{"compound": "Hf2MnS4", "space_group": "Fd-3m", "method": "r2SCAN meta-GGA", "largest atomic moment [μB]": 3.97, "magnetisation [T]": 0.34, "size of the spin polarisation at Fermi level [%]": 4, "lead of parallel spins over the best other order [meV per magnetic atom]": 8}
{"compound": "Tc5Si3", "space_group": "Pbam", "method": "r2SCAN meta-GGA", "remark": "the magnetic order is undecided", "largest atomic moment [μB]": 0.38, "magnetisation [T]": 0.00, "size of the spin polarisation at Fermi level [%]": 0.00, "lead of parallel spins over the best other order [meV per magnetic atom]": -2}
{"compound": "CuWO4 (copper(II) tungstate)", "space_group": "P-1", "observed": "CuWO4 (triclinic cuproscheelite, P-1): ordered moment 0.67 μB (for Cu)", "method": "r2SCAN+U", "remark": "the magnetic order is undecided", "largest atomic moment [μB]": 0.78, "magnetisation [T]": 0.14, "lead of parallel spins over the best other order [meV per magnetic atom]": 0.0}
{"compound": "Ni2Co", "space_group": "Cmcm", "method": "r2SCAN meta-GGA", "largest atomic moment [μB]": 2.06, "magnetisation [T]": 1.23, "size of the spin polarisation at Fermi level [%]": 69, "lead of parallel spins over the best other order [meV per magnetic atom]": 96}
{"compound": "CrSiS3", "space_group": "C2/m", "method": "r2SCAN+rVV10", "largest atomic moment [μB]": 2.75, "magnetisation [T]": 0.00, "lead of parallel spins over the best other order [meV per magnetic atom]": -36}
{"compound": "VNbLaBaO6", "space_group": "P-421m", "method": "r2SCAN meta-GGA", "largest atomic moment [μB]": 1.61, "magnetisation [T]": 0.00, "size of the spin polarisation at Fermi level [%]": 0.00, "lead of parallel spins over the best other order [meV per magnetic atom]": -128}
{"compound": "2Ha-tantalum(IV) selenide", "method": "r2SCAN meta-GGA", "largest atomic moment [μB]": 0.41, "magnetisation [T]": 0.00, "lead of parallel spins over the best other order [meV per magnetic atom]": -25.8}
{"compound": "HfGd2O5", "space_group": "Cmcm", "method": "r2SCAN meta-GGA", "largest atomic moment [μB]": 6.83, "magnetisation [T]": 0.00, "lead of parallel spins over the best other order [meV per magnetic atom]": -4}
{"compound": "Ti2Ba2KH3O4", "space_group": "I4/mmm", "method": "r2SCAN meta-GGA", "largest atomic moment [μB]": 0.61, "magnetisation [T]": 0.00, "size of the spin polarisation at Fermi level [%]": 0.00, "lead of parallel spins over the best other order [meV per magnetic atom]": -9}
{"compound": "Ir7Fe", "space_group": "Fm-3m", "method": "r2SCAN meta-GGA", "largest atomic moment [μB]": 3.40, "magnetisation [T]": 0.00, "size of the spin polarisation at Fermi level [%]": 0.00, "lead of parallel spins over the best other order [meV per magnetic atom]": -101}
{"compound": "V2MgO4", "space_group": "I41/a", "observed": "V2MgO4 (tetragonally distorted spinel, I-4m2): ordered moment 0.47 μB (for V, neutron diffraction)", "method": "r2SCAN+U", "largest atomic moment [μB]": 1.51, "magnetisation [T]": 0.00, "lead of parallel spins over the best other order [meV per magnetic atom]": -24}
{"compound": "Ta2Ti2MgCu2O12", "space_group": "Pnnn", "method": "r2SCAN+U", "largest atomic moment [μB]": 0.69, "magnetisation [T]": 0.00, "lead of parallel spins over the best other order [meV per magnetic atom]": -5}
{"compound": "Mn3SnGe2", "space_group": "P6/mmm", "method": "r2SCAN meta-GGA", "largest atomic moment [μB]": 3.24, "magnetisation [T]": 0.00, "size of the spin polarisation at Fermi level [%]": 0.00, "lead of parallel spins over the best other order [meV per magnetic atom]": -17}
{"compound": "La3Ga3Cr2O12", "space_group": "Ia-3d", "method": "r2SCAN+U", "largest atomic moment [μB]": 2.48, "magnetisation [T]": 0.00, "lead of parallel spins over the best other order [meV per magnetic atom]": -1}
{"compound": "Ti5NbSb2", "space_group": "P-4m2", "method": "r2SCAN+rVV10", "largest atomic moment [μB]": 0.64, "magnetisation [T]": 0.36, "size of the spin polarisation at Fermi level [%]": 10, "lead of parallel spins over the best other order [meV per magnetic atom]": 18}
{"compound": "Ni2O3 (dinickel trioxide)", "space_group": "R-3", "method": "r2SCAN+U", "largest atomic moment [μB]": 1.55, "magnetisation [T]": 0.51, "lead of parallel spins over the best other order [meV per magnetic atom]": 4}
{"compound": "SrFe2OS2", "space_group": "Pmmn", "observed": "ordered moment 3.31 μB (for Fe, 10 K, neutron powder diffraction)", "method": "r2SCAN meta-GGA", "largest atomic moment [μB]": 2.93, "magnetisation [T]": 0.00, "lead of parallel spins over the best other order [meV per magnetic atom]": -78}
{"compound": "V3CrTlO8", "space_group": "Cm", "method": "r2SCAN+U", "remark": "the magnetic order is undecided", "largest atomic moment [μB]": 2.39, "magnetisation [T]": 0.48, "lead of parallel spins over the best other order [meV per magnetic atom]": 1}
{"compound": "Au2CuO4", "space_group": "I41/a", "method": "r2SCAN+U", "largest atomic moment [μB]": 0.62, "magnetisation [T]": 0.11, "lead of parallel spins over the best other order [meV per magnetic atom]": 3}
{"compound": "CuCrO4 (copper chromate)", "space_group": "Cmcm", "method": "r2SCAN+U", "largest atomic moment [μB]": 0.72, "magnetisation [T]": 0.00, "lead of parallel spins over the best other order [meV per magnetic atom]": -3}
{"compound": "Fe2MoB2", "space_group": "P4/mbm", "method": "r2SCAN meta-GGA", "largest atomic moment [μB]": 2.69, "magnetisation [T]": 0.00, "size of the spin polarisation at Fermi level [%]": 0.00, "lead of parallel spins over the best other order [meV per magnetic atom]": -40}
{"compound": "TiCr3O6", "space_group": "P1", "method": "r2SCAN+U", "largest atomic moment [μB]": 2.41, "magnetisation [T]": 0.23, "lead of parallel spins over the best other order [meV per magnetic atom]": -33}
{"compound": "FeBiCs4O6", "space_group": "Amm2", "method": "r2SCAN+U", "largest atomic moment [μB]": 3.69, "magnetisation [T]": 0.00, "lead of parallel spins over the best other order [meV per magnetic atom]": -6}
{"compound": "Hf2Co17", "space_group": "R-3m", "method": "r2SCAN meta-GGA", "largest atomic moment [μB]": 1.91, "magnetisation [T]": 1.42, "size of the spin polarisation at Fermi level [%]": 49, "lead of parallel spins over the best other order [meV per magnetic atom]": 98}
{"compound": "Cu2VTe2", "space_group": "R-3m", "method": "HSE06+D3", "largest atomic moment [μB]": 2.51, "magnetisation [T]": 0.00, "lead of parallel spins over the best other order [meV per magnetic atom]": -27}
{"compound": "Nb2Ca2O6F", "space_group": "I4122", "method": "r2SCAN meta-GGA", "largest atomic moment [μB]": 0.25, "magnetisation [T]": 0.08, "size of the spin polarisation at Fermi level [%]": 100}
{"compound": "CuBF5", "space_group": "C2/m", "method": "r2SCAN+U+rVV10", "remark": "the magnetic order is undecided", "largest atomic moment [μB]": 0.80, "magnetisation [T]": 0.13, "lead of parallel spins over the best other order [meV per magnetic atom]": 0.0}
{"compound": "V2TiCrRbO8", "space_group": "Cm", "method": "r2SCAN+U", "largest atomic moment [μB]": 2.33, "magnetisation [T]": 0.00, "lead of parallel spins over the best other order [meV per magnetic atom]": -13}
{"compound": "CaFeSn(PO4)3", "space_group": "R3c", "method": "r2SCAN+U", "largest atomic moment [μB]": 4.05, "magnetisation [T]": 0.00, "lead of parallel spins over the best other order [meV per magnetic atom]": -17}
{"compound": "pyrochlore V2Y2O7", "method": "r2SCAN meta-GGA", "largest atomic moment [μB]": 0.83, "magnetisation [T]": 0.19, "size of the spin polarisation at Fermi level [%]": 100, "lead of parallel spins over the best other order [meV per magnetic atom]": 9}
{"compound": "oP10-iron tetraboride", "method": "r2SCAN meta-GGA", "remark": "the magnetic order is undecided", "largest atomic moment [μB]": 0.13, "magnetisation [T]": 0.06, "size of the spin polarisation at Fermi level [%]": 58, "lead of parallel spins over the best other order [meV per magnetic atom]": 2}
{"compound": "NiCrO4 (nickel(II) chromate)", "space_group": "Cmcm", "method": "r2SCAN meta-GGA", "largest atomic moment [μB]": 1.57, "magnetisation [T]": 0.00, "lead of parallel spins over the best other order [meV per magnetic atom]": -15}